We ran PBEsol on MnFe2Ni9 [P-3m1] (-1.5% uniaxial strain along [11-20]) and found that its cell volume per atom is 10.6 A^3/atom.
We ran LDA on w-boron nitride [No. 186] (uniaxial strain ∥ [1-100]: -1%) and found that its cell volume per atom is 5.7 A^3/atom. Experiment gives unstrained BN (F-43m) a volume of 5.91 Å³/atom (diffraction).
When triclinic La3CI5 [No. 2] is calculated with PET-OMAD-S (machine-learned potential), the cell volume per atom is 36.2 A^3/atom.
When trigonal In2GaSe2S2 [No. 156] (P = 4 GPa) is calculated with r2SCAN+D3(BJ), the cell volume per atom is 23.5 A^3/atom.
When hexagonal TaPbSe2 [No. 187] (P = 3 GPa) is calculated with PBE, the cell volume per atom is 23.9 A^3/atom. Experimentally, TaPbSe2 (P-6m2) at ambient pressure has a volume of 23.96 Å³/atom (diffraction).
We ran PBEsol on tetragonal LaMn2Si2 [No. 139] and found that its cell volume per atom is 16.5 A^3/atom. When it is measured, the volume is 17.96 Å³/atom (diffraction).
When trigonal TiSiC2 [No. 156] is calculated with PBE, the cell volume per atom is 11.9 A^3/atom.
We ran SCAN on InS [Pnnm] (started as Pnnm) and found that its cell volume per atom is 24.9 A^3/atom. In experiments on it, the volume is 23.29 Å³/atom (diffraction).
When tetragonal YCr4Mn4Fe4 [No. 139] is calculated with PBE, the cell volume per atom is 12.4 A^3/atom.
We ran PBEsol on RuCo [P3m1] and found that its cell volume per atom is 12.0 A^3/atom.
We ran SevenNet-0+D3(BJ) (machine-learned potential) on Cs3Na3O2Br2 [Fmmm] and found that its cell volume per atom is 28.7 A^3/atom.
When orthorhombic Sr3HfTi2O9 [No. 65] (P = 2 GPa) is calculated with PET-MAD-S 1.6 (machine-learned potential), the cell volume per atom is 12.5 A^3/atom.